compound  space group  case  theory  remark  result  expt.
CdI2-type NiO2  -  +4.5% shear strain between [11-20] and [0001]  HSE06+D3  -  lowest optical phonon at the zone centre (negative if imaginary) 574.0 cm⁻¹  -
MgHgZn2S4  P3m1, #156  -  DFT-PBEsol  -  energy of formation -0.79 eV/atom  -
ScBr2I  C2/m, #12  -  r2SCAN+rVV10  without LO-TO splitting  top optical phonon 286 cm-1  -
LiNi2P2  I4/mmm, #139  -  DFT (LDA)  -  volume 12.3 Å³/atom  volume 13.04 Å³/atom (diffraction)
Au2CS3  P21/m, #11  -  rVV10  doubtful: the gap is so narrow that the bands may be crossed or inverted  calculated smallest direct gap 0.617 eV  -
NaAgSe  P63/mmc  -  PET-MAD-S 1.6 (machine-learned potential)  -  shear modulus (Hill average) 12.70 GPa; Young's modulus (Hill average) 33.89 GPa; elastic constant C11 83.71 GPa; elastic constant C12 57.06 GPa; elastic constant C13 17.32 GPa; elastic constant C33 28.00 GPa  -
RhPdCuAl  F-43m  at 12 GPa  DFT (r2SCAN)  -  volume 12.5 Å³/atom  -
Pd2InGa  P4/mmm, #123  -  DFT (r2SCAN)  -  resistivity from phonons at 300 K (in the basal plane) 16.03 μΩ cm; resistivity from phonons at 300 K (along c) 17.58 μΩ cm; electron-phonon coupling constant λ 0.679; electrons' mean free path at 300 K 5.981 nm  -
In5AlP4Sb2  P3m1, #156  +1.5% uniaxial strain along [1-100], other dimensions held  SevenNet-l3i5 (machine-learned potential)  -  energy relative to the unstrained cell 1.574 meV/atom; uniaxial stress, positive in tension 1.171 GPa  -
Mg4IrCu  I422, #97  at 7.5 GPa  DFT-PBEsol  -  lowest optical phonon at the zone centre (negative if imaginary) 124.4 cm⁻¹  -
TlHgInCl6  P312, #149  -  HSE06+BSE  -  binding energy of the lowest direct exciton 1.139 eV; energy of the lowest bright exciton 3.285 eV; refractive index at 589 nm with excitons 2.074  -
TiPtGe  P-62m  -  DFT-PBEsol  -  bulk modulus 189 GPa  -